We ran HSEsol on Ir4PdAuZn6 (space group I4/mmm, tetragonal) (+1% strain applied along the [001] axis) and found that its atomic volume is 13.6 Å³ per atom. We ran r²SCAN on In2Se (space group Cmcm, orthorhombic) and found that its atomic volume is 26.8 Å³ per atom. When Ti3Pt4 (space group I4/mmm, tetragonal) (+1.6% strain applied along the [100] axis) is calculated with LDA (VWN), the calculated Eg is 0.00 eV. We ran rVV10 on KHI2 (space group C2/c, monoclinic) and found that its conduction-band effective mass is 0.33 m0. We ran r²SCAN on Sc2HfCu (space group P4/mmm, tetragonal) and found that its atomic volume is 20.1 Å³ per atom. When ZrTiPt (space group Imma) is calculated with PET-OMAD-S (machine-learned potential), the Hill shear modulus is 59.54 GPa, the E_VRH is 157.2 GPa, the Voigt-Reuss-Hill Poisson ratio ν_VRH is 0.320, the longitudinal wave velocity of the polycrystalline aggregate is 4.601 km s⁻¹, the vt (polycrystal) is 2.368 km s⁻¹ and the Debye temperature from elastic constants is 304.6 K. When Y4FeRuNi2 (space group I4/mmm, tetragonal) ((110) in-plane biaxial strain of -2.25%, no out-of-plane cell relaxation) is calculated with PBEsol, the DOS near EF (about ±0.2 eV) is 0.456 states/eV per atom, the strain energy is 14.95 meV/atom and the mean in-plane normal stress in the tension-positive convention is -6.095 GPa. When B11 TiAg (space group P4/nmm) (+0.8% uniaxial strain along [110]) is calculated with r²SCAN, the wavenumber of the lowest-lying optical phonon at the Brillouin zone centre (negative if imaginary) is 90.87 cm-1. We ran rMS-RPBEl on Rb2NaZnF6 (space group Fm-3m, cubic) (remark: doubtful: the average over energy may be far from the value at the Fermi level itself, and can even change the other way) and found that its DOS near EF (about ±0.2 eV) is 0.913 states/eV per atom. When FeSi-type RuGe is calculated with PET-OMat-S (machine-learned potential), the atomic volume is 14.6 Å³ per atom. When Bi2Te3 (space group R-3c, rhombohedral) is calculated with PBEsol, the c33 is 48.13 GPa, the c44 is 9.59 GPa, the Voigt-Reuss-Hill Poisson ratio ν_VRH is 0.412, the longitudinal wave velocity of the polycrystalline aggregate is 2.683 km s⁻¹, the vt (polycrystal) is 1.038 km s⁻¹ and the Debye temperature from elastic constants is 105.0 K. As measured, Bi2Te3 (R-3m) has a longitudinal speed of sound of 2.8 km/s (polycrystal, 300 K, resonant ultrasound), a transverse speed of sound of 1.55 km/s (polycrystal, 300 K, resonant ultrasound) and a Debye temperature of 155 K (calorimetric, near 0 K, from T^3 law). We ran TPSS on Hg4SSeTe2 (space group P-42m, tetragonal) (remark: doubtful: it includes the strain energy of another functional's geometry) and found that its formation energy per atom is -0.11 eV per atom. We ran PBEsol+DMFT on Ni3Sb (space group Pm-3m) and found that its calculated Eg is 0.00 eV. When 2H-NbS2 (ε_biax = -2.4% in the (0001) plane) is calculated with BEEF-vdW, the DOS near EF (about ±0.2 eV) is 0.869 states/eV per atom, the strain energy is 17.65 meV/atom and the mean in-plane normal stress in the tension-positive convention is -5.738 GPa. When Cu3AgCl4 (space group I-42m) (-1.6% biaxial strain in the (001) plane) is calculated with PBEsol (remark: without LO-TO splitting), the highest Γ-point phonon frequency is 254 cm-1. When GaAl6BN8 (space group P-4m2, tetragonal) (ε_biax = -1% in the (001) plane) is calculated with HSE06, the calculated Eg is 4.49 eV. When PtLi2Cu4 (space group I4/mmm, tetragonal) is calculated with HSE06, the calculated Eg is 0.00 eV. We ran PBEsol on BeZnPb2As4 (space group I-42m, tetragonal) (remark: metallic, and in good metals electrons carry most of the heat; the lattice part leaves out scattering by electrons, so may be too high) and found that its wavenumber of the lowest-lying optical phonon at the Brillouin zone centre (negative if imaginary) is 52.67 cm-1, its average lattice thermal conductivity at 300 K is 11.02 W m-1 K-1, its in-plane (⊥ c) lattice thermal conductivity at 300 K is 11.89 W m-1 K-1, its lattice thermal conductivity κL along c at 300 K is 9.272 W m-1 K-1 and its κl,avg (300 K, no isotope scattering) is 11.13 W m-1 K-1. We ran PBEsol on SrBiS2Cl (space group C2/m, monoclinic) and found that its atomic volume is 28.2 Å³ per atom. When skippenite (Bi2Se2Te) is calculated with HSE06+D3(BJ) (remark: without LO-TO splitting), the highest Γ-point phonon frequency is 181 cm-1. As measured, it has a highest zone-centre phonon of 159 cm⁻¹ (rhombohedral tetradymite-type, 300 K, polarised micro-Raman). We ran PET-OMat-S (machine-learned potential) on Li2MgHgN2 (space group R3m, rhombohedral) and found that its c44 is 70.30 GPa, its Voigt-Reuss-Hill Poisson ratio ν_VRH is 0.257, its longitudinal wave velocity of the polycrystalline aggregate is 4.921 km s⁻¹, its vt (polycrystal) is 2.813 km s⁻¹ and its Debye temperature from elastic constants is 405.6 K. When Ti3FeRh2 (space group P4/mmm, tetragonal) is calculated with PBEsol, the DOS near EF (about ±0.4 eV) is 0.933 states/eV per atom. We ran LDA on TaZrN (space group P4/nmm, tetragonal) and found that its calculated Eg is 0.00 eV. We ran PBEsol on RbIrS2 (space group P-3m1, trigonal) and found that its c13 is 39.52 GPa, its c33 is 118.1 GPa, its c44 is 31.63 GPa, its Voigt-Reuss-Hill Poisson ratio ν_VRH is 0.274, its longitudinal wave velocity of the polycrystalline aggregate is 4.423 km s⁻¹ and its vt (polycrystal) is 2.469 km s⁻¹.